Simulation summary

HSE06 gives Si3 W5 [I4/mcm] ((110)-plane biaxial strain: -0.8%) an electronic DOS in a window of about ±0.4 eV centered on the Fermi energy of 0.423 states/eV per atom, a ΔE vs. the undeformed cell of 3.181 meV per atom and an average of the two in-plane principal stresses (tension taken as positive) of -4.589 GPa.
HSE06 gives Al4 C1 O4 [Cmc2_1] (+6.75% [010]/[100] shear strain) a calculated energy gap of 5.07 eV.
r²SCAN gives Cd1 Cu2 S3 Se1 Ti1 [P1] a volumetric mass density of 4.598 g/cc, an average nearest-neighbor distance of 2.334 angstrom, an a of 5.497 angstrom, a b-axis length of 5.539 angstrom, a c lattice constant of 6.716 angstrom and a mean Ti-site bond distance (CN = 4) of 2.330 angstrom.
GAM gives K2NiF4-type La2NiO4 a maximum site-projected spin moment of 1.269 μB. When La2NiO4 (P42/ncm) is measured, the ordered moment is 1.7 μB (for Ni, roughly).
rMGGAC gives MgLaIrGe2 [I-4m2] (+3.6% uniaxial strain along [001]) an electronic DOS in a window of about ±0.2 eV centered on the Fermi energy of 0.404 states/eV per atom.
LDA predicts that K2 Na2 Po1 Se1 [P4/nmm] has an orientationally averaged effective hole mass (harmonic average) of 0.515 m_0, an isotropic shear modulus μ (Hill approximation) of 11.47 GPa, an E_VRH of 29.47 GPa, a C11 of 40.76 GPa and a C12 of 8.73 GPa.
B3LYP predicts that Br2 Pd1 S6 [P-1] has a calculated energy gap of 2.40 eV.
r²SCAN gives Mo6SnSi [P4/mmm] a mean atomic volume of 15.7 A^3/atom.